## double perovskite Sr2LaBiO6
r²SCAN+rVV10 results
aa component of the lattice thermal conductivity tensor at 300 K (BTE with r2SCAN force constants): 2.06 W/mK
lattice contribution to the thermal conductivity along b at 300 K (Boltzmann transport, r2SCAN meta-GGA): 2.06 W/mK
c-axis lattice thermal conductivity at 300 K from the Boltzmann transport equation with r2SCAN: 2.04 W/mK
phonon MFP at 50% of cumulative κL at 300 K from the Boltzmann transport equation with r2SCAN: 24.2 nm
Tr(κL)/3 of the isotopically pure material at 300 K (BTE, r2SCAN functional): 2.10 W/mK
proportion of heat-carrying phonon scattering due to four-phonon interactions in an r2SCAN BTE calculation at 300 K: 15.3 %

## perovskite NdRhO3 in Pnma
HSE06 results
remark: 4f levels left out
calculated min. direct gap: 2.27 eV

## Mo3B in No. 63
r2SCAN results
E_form: -0.18 eV atom⁻¹

## Ag3SnTe3 in R-3
r2SCAN results
average volume per atom: 27.7 Å^3/atom

## CuMn3Cl8 in C2/m
HSE06 results
calculated band gap Eg: 1.33 eV

## alpha-Al2O3 in No. 167
G0W0@r²SCAN, before the exciton results
calculated fundamental gap from G0W0 without electron–hole interaction: 9.70 eV

## InGaN2 in Pmc21, (110) surface
r2SCAN results
specific surface energy: 1.52 J m-2

## SrZn2N2 in No. 164
HSE06 results
E_form: -0.29 eV atom⁻¹

## YZnSn in No. 194
r²SCAN+rVV10 results
calculated density: 6.76 g cm⁻³
signed distance to the hull of all other phases (positive above): 81 meV atom⁻¹
atomization energy per atom: 3.79 eV atom⁻¹
electronic DOS g(EF): 0.42 per eV per atom

## Ga4GeO7 in No. 31
DD-r²SCANH with spin-orbit coupling results
DD-r2SCANH minimum direct gap minus fundamental gap: 0.24 eV

## CuScS2 in P3m1
HSE06 results
calculated min. direct gap: 2.68 eV
experiment: smallest direct gap = 2.3 eV (optical absorption)

## In5Se5Br(110) in No. 31
r2SCAN results
specific surface energy: 0.35 J m-2

## SnB4S7 in No. 31
r²SCAN+rVV10 results
magnetic moment: 0.00 Bohr magnetons per atom

## EuGe2-type CaSi2 in P-3m1
r2SCAN results
average volume per atom: 21.4 Å^3/atom
experiment: volume = 22.25 Å³/atom (diffraction)

## 211 MAX phase V2AlC
r²SCAN, harmonic results
maximum phonon wavenumber at the r2SCAN level: 726 1/cm
ω_min at cell-doubling q-points (r2SCAN, negative if imaginary): 69 1/cm
ω_upper/ω_lower of the lowest phonon gap (r2SCAN, 1 if none): 1.61
volumetric heat capacity at 298 K in the harmonic approximation (r2SCAN): 2.644 MJ/(m³·K)

## Mg2SeS in R-3m
r2SCAN results
average volume per atom: 19.0 Å^3/atom